DFT results

Formula  Space group  Case  expt.  Theory  Remark  Result
rhombohedral ZnAlAsSe  R3m  -1.5% (0001) biaxial strain, out-of-plane dimension fixed  -  evGW0@PBEsol  -  theoretical Eg (direct) 2.648 eV
orthorhombic Sc₂Ga₃AlN₆  Cmmm  -  -  DFT-PBEsol  without LO-TO splitting  highest-frequency Γ mode without LO–TO splitting 697 cm⁻¹
orthorhombic InGa₃AsBi₃  Amm2  under biaxial strain of +1% in the (001) plane  -  MACE-MPA-0+D3(BJ) (machine-learned potential)  -  average volume per atom 30.9 A^3/atom
trigonal BaInAlGe₂  P3m1  -  -  MACE-MPA-0 (machine-learned potential)  -  bulk modulus B0 43 GPa
Ta4WRu3  I4/mmm  -  -  SCAN  -  theoretical Eg 0.00 eV
orthorhombic In₃AlP₃Sb  Pmm2  under biaxial strain of +1% in the (100) plane  -  DFT-PBEsol  -  E_strained − E_unstrained 1.986 meV per atom; average in-plane stress (tensile positive) 1.210 GPa
Sr3MgAg2  P4/mmm  -  -  DFT-PBEsol  -  bulk modulus B0 27 GPa
orthorhombic Hf₂VTiN₄  Pmm2  -  -  SevenNet-0 (machine-learned potential)  -  bulk modulus B0 271 GPa
rhombohedral CdB₂GeO₆  R3̄  -  -  GAM  -  direction-averaged optical dielectric constant 3.441; mean long-wavelength refractive index 1.855; optical birefringence (extraordinary minus ordinary) -0.127
AuZn  Pmma  -  AuZn (Pm-3m): volume = 16.23 Å³/atom (diffraction)  DFT-r2SCAN  doubtful  average volume per atom 15.6 A^3/atom
tetragonal TaNb₃Se₂  P4mm  -  -  r2SCAN+D3(BJ)  -  density of electronic states g(E) within roughly 0.4 eV on either side of the Fermi level 0.533 states/eV per atom
orthorhombic Ru₂RhNiAl₄  Pmm2  -3% uniaxial deformation along [100]  -  DFT-r2SCAN  -  average volume per atom 12.7 A^3/atom
β-brass (CuZn)  Pm3̄m  -  volume = 12.77 Å³/atom (diffraction)  rev-vdW-DF2  -  average volume per atom 12.8 A^3/atom
orthorhombic SrLaAgSe₃  Cmcm  -  -  SevenNet-0 (machine-learned potential)  -  formation energy from the elements -1.59 eV/atom
monoclinic AlGaSb₂O₈  P2  -  -  SevenNet-l3i5 (machine-learned potential)  -  bulk modulus B0 179 GPa
trigonal Sc₃Y₂GaN₆  P3m1  -  -  DFT-r2SCAN  -  mass density 4.477 g/cc; average nearest-neighbor distance 2.135 Å; length of lattice vector a 3.824 Å; lattice constant c 13.66 Å; ⟨dNN⟩ (Y site, 4-fold coordination) 2.249 Å